DFT results

compound & space group & system & method & remark & result & expt. \\
\hline
CuGe$_3$NiO$_8$ & No. 8 & - & PBEsol & - & net magnetic moment 0.2 μB per atom & - \\
K2PdBr4 & I4/mmm & - & DSH & - & computed smallest direct gap 4.814 eV & K2PdBr4 (P4/mmm): optical gap = 1.82 eV (single crystal, 8 K, optical absorption) \\
SrAg5 & F-43m & on the lattice of CaAg5 & HSE06 & - & computed band gap 0.0 eV & - \\
laitakarite (Bi$_4$Se$_3$) & - & biaxial ε$_∥$ = +2%, (0001) plane & rVV10 & - & energy relative to the unstrained cell 4.944 meV/atom; mean in-plane stress, positive in tension 1.264 GPa & - \\
Nb$_2$Tl & No. 139 & - & HSE06 & - & formation energy 0.1 eV per atom & - \\
Fe$_2$MnSn & No. 225 & - & PBEsol & not the ground state & computed band gap 0.0 eV & - \\
sodium arsenide & No. 221 & - & PBEsol & - & volume 44 Å³ per atom & Na3As (P63/mmc): volume = 25.17 Å³/atom (diffraction) \\
B$_3$N$_2$P & No. 119 & uniaxial strain ∥ [100]: +3% & PBEsol & - & lowest optical phonon at the zone centre (negative if imaginary) 343.0 cm⁻¹; mean lattice thermal conductivity at 300 K 145.4 W/(m K); lattice thermal conductivity across the c axis at 300 K 166.9 W/(m K); mean lattice thermal conductivity at 300 K with a single isotope of each element 158.3 W/(m K) & - \\
MnPb$_2$Sc$_3$ & No. 164 & - & MACE-MPA-0 (machine-learned potential) & - & elastic Debye temperature 178.9 K & - \\
ordered Cd$_{0.2}$Mg$_{0.6}$Zn$_{0.2}$S$_{0.4}$Te$_{0.6}$ & No. 8 & biaxial ε$_∥$ = -1.6%, (001) plane & MACE-MPA-0 (machine-learned potential) & - & energy relative to the unstrained cell 2.753 meV/atom; mean in-plane stress, positive in tension -0.941 GPa & - \\
InAl2Ga2PAs4 & Cm & - & HSE06 & - & mean distance from Al to its 4 nearest neighbours 2.450 Å; mean distance from Ga to its 4 nearest neighbours 2.453 Å & - \\
Ba2ScAuO6 & Fm-3m & - & PET-MAD-S 1.6+D3(BJ) (machine-learned potential) & - & bulk modulus 143 GPa & - \\
CaMg6Y & P-6m2 & - & PET-OMat-S (machine-learned potential) & - & elastic constant C44 15.32 GPa; Poisson's ratio (Hill average) 0.310; longitudinal speed of sound in a polycrystal 4.946 km/s; transverse speed of sound in a polycrystal 2.594 km/s; elastic Debye temperature 292.3 K & - \\
CdHgMg$_5$S$_7$ & No. 160 & - & r2SCAN & - & hole mass (harmonic mean over directions) 0.534 m_e & - \\
Ti5Pb & P2/m & - & PET-OMAD-S (machine-learned potential) & - & highest zone-centre vibration of the computed cell 249.3 cm⁻¹ & - \\
CoCs$_2$FS$_2$ & No. 164 & +2.25% strain along the [0001] axis, no transverse cell relaxation & r2SCAN & - & energy relative to the unstrained cell 3.586 meV/atom; uniaxial stress, positive in tension 2.277 GPa & - \\
Al$_3$W & No. 123 & - & r2SCAN & - & density 7.071 g/cm³; mean distance to the nearest neighbour 2.746 Å; lattice constant a 2.746 Å; lattice constant c 8.245 Å; mean distance from the W site to its 12 nearest neighbours 2.788 Å & - \\
ZrIrAuIn & F-43m & - & HSE06 & - & density of states within about 0.2 eV of the Fermi level 0.500 states/eV per atom; mean Fermi velocity 5.901 10⁵ m/s & - \\
KRb3SeTe & R3m & - & mBEEF & - & energy of mixing from Rb4SeTe and K4SeTe in the R-3m structure 10.80 meV/atom & - \\
CrC & Fm-3m & - & PBEsol & - & net magnetic moment 0.4 μB per atom & - \\
Al$_2$Co$_4$Nb$_3$Ni$_2$Ti & No. 8 & - & LDA & doubtful: it includes the strain energy of another functional's geometry & formation energy -0.3 eV per atom & - \\
NbRhTaTi & No. 216 & - & PET-OMAD-S (machine-learned potential) & - & lowest optical phonon at the zone centre (negative if imaginary) 149.0 cm⁻¹ & - \\
CMoNTi$_3$ & No. 44 & - & r2SCAN & - & resistivity at 300 K 41 μΩ cm & - \\
H$_2$KP & No. 44 & - & HSE06 & - & density 1.440 g/cm³; mean distance to the nearest neighbour 1.793 Å; lattice constant a 4.365 Å; lattice constant b 5.399 Å; lattice constant c 7.054 Å; mean distance from the K site to its 12 nearest neighbours 3.245 Å & - \\
Hf2NbC2N & I4mm & - & PET-OMAD-S (machine-learned potential) & without LO-TO splitting & highest zone-center phonon frequency 640 cm⁻¹ & - \\
AgInZr$_6$ & No. 200 & - & TM & - & volume 21 Å³ per atom & - \\
F$_6$NaRb$_2$Rh & No. 225 & - & PET-OMAD-S (machine-learned potential) & - & bulk modulus 42 GPa & - \\
La$_2$MgO$_6$Zr & No. 12 & - & PBEsol & - & static dielectric constant 42 & - \\
AgPt & No. 221 & - & AM05 & - & density of states within about 0.2 eV of the Fermi level 1.192 states/eV per atom; mean Fermi velocity 3.211 10⁵ m/s & - \\
BaCuIn$_3$ & No. 221 & - & PBEsol & - & Drude plasma energy (mean over directions) 5.791 eV; resistivity times mean free path, ρλ (mean over directions) 10.93 10⁻¹⁶ Ω m²; Poisson's ratio (Hill average) 0.399; longitudinal speed of sound in a polycrystal 2.906 km/s; transverse speed of sound in a polycrystal 1.191 km/s; elastic Debye temperature 133.8 K & - \\
Cu$_7$Ga & No. 225 & - & PET-OMat-S (machine-learned potential) & - & formation energy -0.1 eV per atom & - \\
RhSnSr & No. 129 & - & rev-vdW-DF2 & - & volume 26 Å³ per atom & - \\